Computed values

monoclinic HfO2 in P21/c by GGA-PBE => cell volume per atom 11 Å³ per atom; vs experiment: volume 11.53 Å³/atom (diffraction)
KFe₂S₆ in Fd3̄m, under an applied pressure of 4 GPa by GGA-PBE (remark: not the ground state) => a-axis lattice constant 11.11 Å, mass density 3.326 g/cm^3, average nearest-neighbor distance 2.329 Å, d_min(Fe–first shell) 2.233 Å, maximum distance from Fe to its first-shell neighbors 2.233 Å, relative volume change -8.240 %
Ir2CoNi5Si8 in Pm, +2% uniaxial strain along [010] by LDA => density of electronic states g(E) within roughly 0.4 eV on either side of the Fermi level 0.321 states/eV per atom
GdSeS in P4/nmm, +2.25% shear strain between [100] and [001] by MACE-MPA-0 (machine-learned potential) => total energy per atom referenced to zero strain 1.287 meV per atom, shearing stress (τ) 0.842 GPa
PbBi₂Se₄, ultrathin sheet, +1% in-plane uniaxial strain perpendicular to the shortest lattice vector by r²SCAN => average nearest-neighbor distance 2.946 Å, distance between the outermost atomic planes 10.56 Å, d_min(Pb–first shell) 3.060 Å, maximum distance from Pb to its first-shell neighbors 3.066 Å, in-plane strain perpendicular to the loading direction -0.251 %
anti-NiAs-type niobium mononitride, +2% [0001] uniaxial strain by LDA => cell volume per atom 10 Å³ per atom; vs experiment: unstrained NbN (P63/mmc): volume 10.55 Å³/atom (diffraction)
alpha-trisilicon tetranitride, -1.6% [112̄0] uniaxial strain by GFN1-xTB (tight binding) => cell volume per atom 11 Å³ per atom; vs experiment: unstrained Si3N4 (P31c): volume 10.49 Å³/atom (diffraction)
β-TaRu by GGA-PBEsol => cell volume per atom 15 Å³ per atom; vs experiment: volume 16.19 Å³/atom (diffraction)